Calculated properties

Compound & Space group & System & Theory & Remark & Result & experimental value \\
\hline
Hf$_2$SiGeO$_8$ & Immm, orthorhombic & - & SCAN & - & electron effective mass m* 0.41 m₀ & - \\
Mg$_2$Si(111) surface & Fm$\bar{3}$m, cubic & t$_{film}$ = 11.0 Å & PBEsol & - & mean nearest-neighbour distance 2.701 angstrom; slab thickness d between the centres of the outermost atoms 8.757 angstrom; shortest nearest-neighbor distance 2.667 angstrom & - \\
TaW$_2$S$_6$ & - & ultrathin sheet & PBEsol & - & enthalpy of formation -1.0 eV atom⁻¹ & - \\
diamond cubic Si & - & - & AM05 & - & theoretical largest gap near E$_F$ 0.491 eV; theoretical highest occupied to lowest unoccupied eigenvalue gap 0.491 eV & band gap 1.11 eV (300 K) \\
alpha-Ga$_2$O$_3$ & - & - & SevenNet-l3i5 (machine-learned potential) & - & volume 10 Å^3/atom & Ga2O3 (C2/m): volume 10.44 Å³/atom (273 K, diffraction) \\
zinc-blende InBi(110) surface & - & t$_{film}$ = 11.8 Å & PBEsol & - & surface energy per unit area 0.3 J m⁻² & - \\
IrPtPd2Si4 & Pm & neutral O interstitial, 32-atom cell, from the pure elements & vdW-DF2 & doubtful: it includes the strain energy of another functional's geometry & formation enthalpy -0.5 eV & - \\
MoSiC2 & P-4m2 & P substituting for Mo, 1 in 8 & MACE-MPA-0 (machine-learned potential) & - & ΔE$_{sub}$ -0.2 eV & - \\